Simulation summary

According to WC, Sc4PSe3 [No. 221] (under biaxial strain of -2% in the (111) plane) has a volume of 19 Å³ per atom.
At the optPBE-vdW level, ordered Rb0.5K0.5CuSe [No. 164] shows a calculated smallest direct gap of 0.158 eV.
At the DFT-PBEsol level, MgHg2Zn3Te6 [No. 156] (-1.2% [0001] uniaxial strain) shows a lowest optical phonon at the zone centre (negative if imaginary) of 16.14 cm⁻¹.
According to DFT-r2SCAN, CdZn5S4Se2 [No. 156] has a lattice constant a of 3.924 Å, a lattice constant c of 19.36 Å, a density of 4.666 g/cm³, a mean distance to the nearest neighbour of 2.363 Å, a shortest distance from S to its first shell of neighbours of 2.325 Å and a longest distance from S to its first shell of neighbours of 2.492 Å.
According to DFT-HSE06, ordered K0.5Li0.5CuBr2 [No. 23] has a calculated band gap of 3.4 eV.
According to Stillinger-Weber (force field), CdZn5STe4Se [No. 8] has a volume of 27 Å³ per atom.
At the DFT (LDA) level, Mg3Cd2HgSe6 [P3m1] (remark: doubtful: it includes the strain energy of another functional's geometry) shows a formation energy of -0.8 eV per atom.
At the PET-OMat-S (machine-learned potential) level, Hf2ZnN [No. 166] (under biaxial strain of -1.2% in the (0001) plane) shows an energy relative to the unstrained cell of 4.271 meV/atom and a mean in-plane stress, positive in tension of -3.707 GPa.
At the DFT-r2SCAN level, Rb3NbO4 [No. 44] shows a calculated band gap of 3.6 eV.
At the DFT (LDA) level, Ca2BiBr [No. 166] (+1% [0001] uniaxial strain) shows a calculated band gap of 0.5 eV.
According to DFT-HSE06, Ca6Ge2O [Fm-3m] (on the lattice of Ca6Sn2O) (remark: without LO-TO splitting) has a highest zone-center phonon of 315 cm⁻¹.
At the mBEEF level, FeCo2Ni5 [No. 10] (remark: doubtful: it includes the strain energy of another functional's geometry) shows a formation energy of -0.1 eV per atom.
According to r2SCAN+SOC, ordered GaP0.75Sb0.25 [No. 38] has a volume of 22 Å³ per atom.
At the DFT-r2SCAN level, ordered Cs0.25Rb0.25Li0.5I [No. 44] (under biaxial strain of +1% in the (100) plane) shows a longest distance from Cs to its first shell of neighbours of 4.832 Å and a strain normal to the (100) plane of -0.728 %.
According to DFT-PBEsol, CaLaPt4 [No. 216] (remark: without LO-TO splitting) has a highest zone-center phonon of 217 cm⁻¹.
According to DFT-HSE06, CaMgAu2 [No. 123] (shear strain of +2.4% between the [100] and [001] directions) (remark: without LO-TO splitting) has a highest zone-center phonon of 232 cm⁻¹.
Measurements on CaO (Fm-3m) find a volume of 13.97 Å³/atom (293 K, diffraction). According to rigid-ion Morse (force field), B2 calcium oxide has a volume of 12 Å³ per atom.
At the HISS level, HfW [No. 227] shows a density of states within about 0.2 eV of the Fermi level of 0.727 states/eV per atom and a mean Fermi velocity of 6.462 10⁵ m/s.
At the PBEsol+D3(BJ) level, CaMgAsCl [R-3m] (at 6 GPa) shows a calculated smallest direct gap of 2.549 eV.
At the SCAN level, wurtsalt ZnZrN2 (under biaxial strain of -1.5% in the (0001) plane) shows an energy relative to the unstrained cell of 8.266 meV/atom and a mean in-plane stress, positive in tension of -7.012 GPa.
According to DFT-PBEsol, CaClBr [No. 11] has a volume of 27 Å³ per atom.
At the rVV10 level, H5NCl2 [No. 44] shows a volume of 14 Å³ per atom.
At the optPBE-vdW level, ordered Hf0.5Zr0.5Se0.25STe0.75 [No. 6] shows a volume of 27 Å³ per atom.
According to DFT-r2SCAN, SrNb2Se6 [No. 12] has a hole mass (harmonic mean over directions) of 0.447 m_e.